{"formula": "Ag2BiO3", "sg": "Pnn2", "xc": "r2SCAN+rVV10", "computed band gap Eg [eV]": 1.0, "lab value": "band gap 1.25 eV (orthorhombic Pnn2, ceramic, spectroscopic ellipsometry)"}
{"formula": "YCu2Ga2", "sg": "I4/mmm", "xc": "r²SCAN", "incompressibility [GPa]": 103}